DFT results

orthorhombic CuGaSTe [I2_12_12_1, No. 24] | HISS | calculated E_gap: 1.89 eV
monoclinic Ag2HgGeS3Te [Cm, No. 8], (001) plane strained biaxially by +1.5% | HSE06 hybrid DFT | calculated E_gap: 0.81 eV
trigonal MgZnO2 [P3m1, No. 156], (0001) plane strained biaxially by -2% | HSE06 hybrid DFT | calculated E_gap: 3.34 eV; vs experimental value: MgZnO2 (alloy, P63mc): band gap = 4.5 eV (film)
B3As2Sb [P3m1], -2.25% biaxial strain in the (10-10) plane | GW (G₀W₀@r2SCAN) | calculated E_gap: 1.09 eV